First-principles data

SnMo4S8 in F-43m was studied in r²SCAN, where its formation enthalpy equals -0.83 eV atom⁻¹.
As2F9K3 in R32 was studied in r2SCAN+rVV10, where its formation enthalpy equals -2.51 eV atom⁻¹.
Within r²SCAN, EuPd2Sb in Fm-3m is found to have a formation enthalpy of -0.71 eV atom⁻¹.
Within r²SCAN, AcS3Y in Pnma is found to have a formation enthalpy of -2.48 eV atom⁻¹.
Within r²SCAN, Pd5AgP in P4/mmm is found to have a formation enthalpy of -0.33 eV atom⁻¹.
Within PBE, Sn3Y4 in I-43d is found to have a formation enthalpy of -0.78 eV atom⁻¹.
Within PBE, BCr3 in I-4 is found to have a formation enthalpy of -0.22 eV atom⁻¹.
Within r2SCAN+rVV10, monoclinic As2Se3 in P21/c is found to have a formation enthalpy of -0.14 eV atom⁻¹. As measured, it has a formation enthalpy of -85.9 kJ/mol (at 298 K, by fluorine combustion calorimetry).
Within r²SCAN, La2Hf2Ta2N5 in R3m is found to have a formation enthalpy of -1.51 eV atom⁻¹.
Within r²SCAN, YAgS2 in P212121 is found to have a formation enthalpy of -1.56 eV atom⁻¹.
Ag3BS3 in R3 was studied in r2SCANh, where its formation enthalpy equals -0.25 eV atom⁻¹.
Within r2SCAN+rVV10, MgO2V in R-3m is found to have a formation enthalpy of -2.65 eV atom⁻¹.
Within HSE06, Al2BiLaO6 in Imm2 is found to have a formation enthalpy of -2.75 eV atom⁻¹.
Within PBE, F4PbTl2 in I4/mmm is found to have a formation enthalpy of -2.00 eV atom⁻¹.
K3Mn2P2F in P4/nmm was studied in r²SCAN, where its formation enthalpy equals -1.23 eV atom⁻¹.
IrMnRu in P4/mmm was studied in r²SCAN, where its formation enthalpy equals -0.23 eV atom⁻¹.